crystal & symmetry & case & method & remark & result & observed \\
\hline
Sr5CaMg2Ag4 & I4/mmm & - & SevenNet-l3i5 (machine-learned potential) & - & Voigt–Reuss–Hill shear modulus 12.62 GPa; polycrystalline Young's modulus (Hill) 32.25 GPa; elastic stiffness coefficient c$_{11}$ 40.53 GPa; elastic stiffness coefficient c$_{12}$ 14.42 GPa; elastic stiffness coefficient c$_{13}$ 17.82 GPa; elastic stiffness coefficient c$_{33}$ 36.48 GPa & - \\
Mg2SeTe & I-42d & - & GGA-PBEsol & - & atomic volume 29.5 Å³/atom & - \\
Zn$_2$HgSnS$_4$ & Pmm2, No. 25 & - & GGA-PBEsol & - & formation energy per atom -0.40 eV/atom & - \\
ScTe & P6$_3$/mmc, No. 194 & P = 4.5 GPa & PET-OMat-S (machine-learned potential) & - & frequency of the lowest Γ-point optical mode (negative values denote imaginary frequencies) 81.02 cm^-1 & - \\
MgCd2WO6 & R3 & at 10 GPa & DD-RSH-CAM & - & theoretical band gap E$_g$ 5.19 eV & - \\
WRuRhPt & Pmmm & - & GGA-PBEsol & - & transverse acoustic velocity v$_T$ in polycrystalline form 3.262 km/s; Debye temperature derived from elastic moduli 445.9 K & - \\
Ca3MgC8 & Immm & - & MGGAC & - & electron band mass 0.48 mₑ & - \\
D019 Ni$_3$In & - & biaxial ε$_∥$ = +1.5%, (11$\bar{2}$0) plane & PET-OMat-S (machine-learned potential) & - & energy difference ΔE with respect to the unstrained lattice 4.359 meV atom⁻¹; average in-plane stress (tensile positive) 3.527 GPa & - \\
Ca$_3$Al$_2$Te$_6$ & R3, No. 146 & - & GGA-PBEsol & - & frequency of the lowest Γ-point optical mode (negative values denote imaginary frequencies) 37.89 cm^-1 & - \\
Ca8N2P2TeSe & Amm2 & - & MACE-MPA-0 (machine-learned potential) & doubtful: the cell and its end members may not have kept one structure & mixing energy relative to Ca$_4$NPTe and Ca$_4$NPSe in the Cmcm structure 1.881 meV atom⁻¹ & - \\
BaPtTe & I4$_1$md, No. 109 & - & r²SCAN & without LO-TO splitting & maximum zone-center phonon frequency (no LO-TO splitting) 159 cm^-1 & - \\
Ta$_3$ZrW$_2$ & P4/mmm, No. 123 & uniaxial strain ε = +1% along [001] & r²SCAN & - & lattice parameter a 3.247 Å; unit-cell parameter c 10.29 Å; density ρ 15.34 g/cm^3; average nearest-neighbor distance 2.809 Å; d$_{min}$(Ta–first shell) 2.749 Å; longest Ta bond length in the first coordination shell 3.247 Å & - \\
PdAu2Zn2 & R-3m & at 3 GPa & r²SCAN & - & atomic volume 15.1 Å³/atom & - \\
CrB-type VB & - & biaxial ε$_∥$ = +2.4%, (100) plane & AM05 & - & frequency of the lowest Γ-point optical mode (negative values denote imaginary frequencies) 282.5 cm^-1 & - \\
TiCo3B & Pm-3m & on the lattice of ZrCo3B & rSCAN & - & electronic DOS in a window of about ±0.2 eV centered on the Fermi energy 0.595 states/eV per atom; spin polarization near E$_F$ 26.19 %; max. atomic spin moment m$_s$ 1.270 μ_B & - \\
Na3TaSSe3 & R3m & on the lattice of Ag3TaSSe3 & r²SCAN & - & average nearest-neighbor distance 2.418 Å; mean bond length between the Na site and its 4 nearest neighbours 2.598 Å & - \\
SrTa$_2$Si$_2$C & P4/mmm, No. 123 & - & MACE-MPA-0 (machine-learned potential) & - & atomic volume 18.0 Å³/atom & - \\
MgZrTiO$_5$ & Cmc2$_1$, No. 36 & - & mBEEF & - & mixing energy relative to MgTi$_2$O$_5$ and MgZr$_2$O$_5$ in the Cmcm structure 13.60 meV atom⁻¹ & - \\
ordered Sn$_{0.5}$Ge$_{0.5}$S$_{0.5}$Se$_{0.5}$ & R3m, No. 160 & biaxial ε$_∥$ = +4.5%, (0001) plane & MS0 & - & theoretical smallest direct gap 0.314 eV & - \\
Mn$_2$As & P4/nmm, No. 129 & uniaxial strain ε = +2% along [100] & HSE & - & atomic volume 18.0 Å³/atom & unstrained Mn2As (P4/nmm): volume = 14.86 Å³/atom (diffraction) \\
HfNiP & P$\bar{6}$m2, No. 187 & - & PET-OMAD-S (machine-learned potential) & without LO-TO splitting & maximum zone-center phonon frequency (no LO-TO splitting) 447 cm^-1 & - \\
Cs$_2$RbBr$_3$ & P$\bar{3}$m1, No. 164 & - & DFT-LDA & - & atomic volume 40.9 Å³/atom & - \\
MgCu$_2$GeTe$_4$ & I$\bar{4}$2m, No. 121 & P = 8 GPa & PET-OMat-S (machine-learned potential) & - & atomic volume 25.6 Å³/atom & - \\
ZrTi2SnS8 & P2/m & +0.75% biaxial strain in the (001) plane & HSE12s & - & theoretical band gap E$_g$ 0.69 eV & - \\
La$_2$CdSi & Pmmm, No. 47 & - & GGA-PBEsol & - & B$_0$ 57 GPa & - \\
normal spinel MgAl$_2$O$_4$ & - & uniaxial strain ε = +2.4% along [111] & r2SCAN+D3(BJ) & - & energy difference ΔE with respect to the unstrained lattice 6.165 meV atom⁻¹; σ (uniaxial, tension positive) 8.819 GPa & - \\
CdZn2SeTe2 & P2 & - & GGA-PBEsol & - & B$_0$ 57 GPa & - \\
Cr$_2$Ni & Fd$\bar{3}$m, No. 227 & with the lattice vectors of Cr$_2$Ir & GGA-PBEsol & - & electronic DOS in a window of about ±0.2 eV centered on the Fermi energy 1.073 states/eV per atom; max. atomic spin moment m$_s$ 0.000 μ_B & - \\
InGa2NAs2 & Imm2 & - & TASK & - & theoretical band gap E$_g$ 0.00 eV & - \\
Bi$_2$O$_3$ & R3m, No. 160 & - & HSE06+BSE & - & ground-state direct-exciton binding energy 0.423 eV; optical gap (lowest bright exciton) 3.327 eV; BSE refractive index at 589 nm 2.601 & Bi2O3 (α (bismite), P21/c): refractive index = 2.42 (at 589 nm) \\
Mg$_2$BeBN$_3$ & P6$_3$/mmc, No. 194 & - & SevenNet-0 (machine-learned potential) & - & elastic stiffness coefficient c$_{44}$ 31.86 GPa; VRH Poisson's ratio 0.337; longitudinal sound velocity v$_l$ (polycrystalline) 8.622 km/s; transverse acoustic velocity v$_T$ in polycrystalline form 4.275 km/s; Debye temperature derived from elastic moduli 644.7 K & - \\
ScZrCu$_2$Ga$_2$ & P$\bar{6}$m2, No. 187 & - & GGA-PBEsol & - & elastic stiffness coefficient c$_{33}$ 134.1 GPa; elastic stiffness coefficient c$_{44}$ 71.01 GPa; unscreened plasma energy averaged over polarisation directions 3.180 eV; intraband plasma energy for polarisation parallel to the basal plane 2.890 eV; free-carrier plasma energy in the c direction 3.692 eV; direction-averaged ρλ 13.68 10⁻¹⁶ Ω m² & - \\